AsSbSTe2 (No. 160), isolated sheet, 2L | PBE0@PBE | calculated min. direct gap: 1.442 eV
(110) CsCl-type rubidium bromide surface, 8.6 Å thick film | DFT-PBE | calculated min. direct gap: 3.641 eV; vs measured: bulk RbBr (rocksalt, Fm-3m): band gap 7.4 eV
Ba2YNbO6 (Fm-3m), (110) surface, 11.9 Å film | DFT-PBEsol | calculated min. direct gap: 2.603 eV; vs measured: bulk Ba2YNbO6 (Fm-3m): band gap 3.8 eV (powder, diffuse reflectance)
(11-20) PbCdSeTe surface (No. 160), 4.4 Å thick film | DFT-HSE06 | calculated min. direct gap: 2.883 eV
potassium tetrafluoroaluminate (KAlF4) (No. 119) | HSE06@PBE | calculated min. direct gap: 8.632 eV
magnesium metasilicate (MgSiO3) (No. 12), (100) facet, 20.8 Å thick film | PBE+D3(BJ) | calculated min. direct gap: 3.169 eV; vs measured: bulk MgSiO3 (enstatite, Pbca): band gap 8.8 eV (300 K, normal-incidence specular reflectance)
(001) anatase hafnium oxide surface, 10.5 Å thick film | HSE06@PBE | calculated min. direct gap: 5.645 eV; vs measured: bulk HfO2 (phase not stated): smallest direct gap 5.9 eV
(11-20) PdTeSe surface (No. 156), 3.9 Å thick film | DFT-r2SCAN | calculated min. direct gap: 1.015 eV
Li2AgCl3 (Immm) | DFT-HSE06 | calculated min. direct gap: 5.306 eV
Pt4O4SeS3 (No. 156), isolated sheet, 1L | DFT-PBE | calculated min. direct gap: 1.114 eV
bismuth oxyselenide (Bi2O2Se) (No. 139), (101) facet, 7.4 Å thick film | DFT (LDA) | calculated min. direct gap: 1.713 eV
(010) brookite titanium dioxide surface (No. 61), 9.2 Å thick film | DFT-HSE06 | calculated min. direct gap: 4.187 eV; vs measured: bulk TiO2 (brookite, Pbca): band gap 3.2 eV (direct)